- Li3AgCl3Br (#107): HSE06@PBE calculated smallest direct gap 4.782 eV
- SiO2 (#33), (100) slab, t_film = 10.3 Å: HSE06@PBE ionization potential 8.31 eV [expt.: SiO2 (amorphous): ionisation energy 9.4 eV]
- zincblende NbN: DFT (PBE) formation energy -0.72 eV/atom [expt.: NbN (phase not stated): formation enthalpy -235.9 kJ/mol (298 K)]
- Na2Ti2Sb2O (#139): DFT (PBE) (remark: doubtful: the average over energy may be far from the value at the Fermi level itself, and can even change the other way) density of states within about 0.4 eV of the Fermi level 0.474 states/eV per atom
- GeSiO4 (P21), (001) surface, 14.0 Å film: HSE06@PBE ionization potential 9.48 eV
- InSb (P3m1), neutral Sb vacancy, 36-atom cell, Sb-rich: DFT-LDA (remark: doubtful: it includes the strain energy of another functional's geometry) formation energy 2.59 eV
- Al12P9Sb2As (#8), neutral P vacancy defect (Vac(P)) (site 4 of 6), 24-atom simulation cell: DFT (r2SCAN) (remark: doubtful: the moment doesn't fit the electron count, so bands are partly filled on this k-mesh) calculated gap between filled and empty levels 0.000 eV
- ordered Sc0.5In0.5N (#166), (11-20) slab, t_film = 8.2 Å: DFT (PBE) work function 4.01 eV
- MgZnO2 (P3m1), (11-20) surface, 9.8 Å film: HSE03 (remark: doubtful: differences from other cells or methods may come from unequal k-meshes, smearings or other settings) calculated smallest direct gap 3.502 eV [expt.: MgZnO2 (alloy, P63mc): band gap 4.5 eV (film)]
- HfTi2N3 (#164), (10-10) slab, t_film = 5.3 Å: SCAN (remark: doubtful: the average over energy may be far from the value at the Fermi level itself, and can even change the other way) density of states within about 0.2 eV of the Fermi level 0.382 states/eV per atom
- RuGe2, (111) film, about 14 Å thick, with Si for the outermost Ge: LDA (VWN) density of states within about 0.2 eV of the Fermi level 0.680 states/eV per atom
- ZnCd3Se2STe (#6): DFT (PBE) electron effective mass 0.06 m_e
- RhPt2 (P-3m1), neutral Pt vacancy, under +1.5% of biaxial strain in the (0001) plane ({111} on the underlying cubic axes), 27-atom cell: DFT (PBEsol) density of states within about 0.4 eV of the Fermi level 1.612 states/eV per atom
- ordered Hf0.5Ti0.5O2 (#119), (100) slab, t_film = 3.9 Å: DFT (PBEsol) calculated smallest direct gap 4.003 eV
- D019 Ti3In (#194): DFT (PBEsol) formation energy -0.18 eV/atom
- CoPdTe4 (#10), neutral Te vacancy defect (Vac(Te)) (next to 2 Co and 1 Pd), biaxial ε∥ = -1.6% in (001) ∥ {10-10}_hex of the parent lattice, cell size 24 atoms: DFT-LDA density of states within about 0.4 eV of the Fermi level 0.511 states/eV per atom
- ordered In0.5Ga0.5Se (#125): DFT (PBEsol) highest zone-centre vibration of the computed cell 244.6 cm⁻¹
- CoFe (#65), (100) slab, t_film = 8.3 Å: DFT-LDA density of states within about 0.2 eV of the Fermi level 1.149 states/eV per atom, spin polarisation near the Fermi level -61.26 %, largest spin moment on one atom 2.768 μB
- 1T-PtSe2 (P-3m1), sheet, 1 layer: DFT-LDA cleavage energy 0.38 J/m2
- ordered GaTe0.5Se0.5 (#160), isolated sheet, 2-layer slab: PBE+D3(BJ) cleavage energy 0.33 J/m2
- SnBi, (001)-oriented slab, ~10 Å thick, outermost Sn replaced by Zn: DFT (r2SCAN) (remark: doubtful) density of states within about 0.2 eV of the Fermi level 0.542 states/eV per atom
- BAlNP (#160), (11-20) slab, t_film = 9.5 Å: SCAN (remark: doubtful: it includes the strain energy of another functional's geometry) surface energy 1.63 J/m2
- Sc2Ge2S5 (P-3m1): DFT-LDA calculated smallest direct gap 0.711 eV
- InSc2N3 (#156), substitutional O impurity at the N site (O(N)) (next to 4 Sc), x_O = 16.7%: DFT-LDA lattice constant a 3.452 Å, lattice constant c 8.309 Å, mean distance from the doped site to its 4 nearest neighbours 2.098 Å, change in volume per atom 0.138 %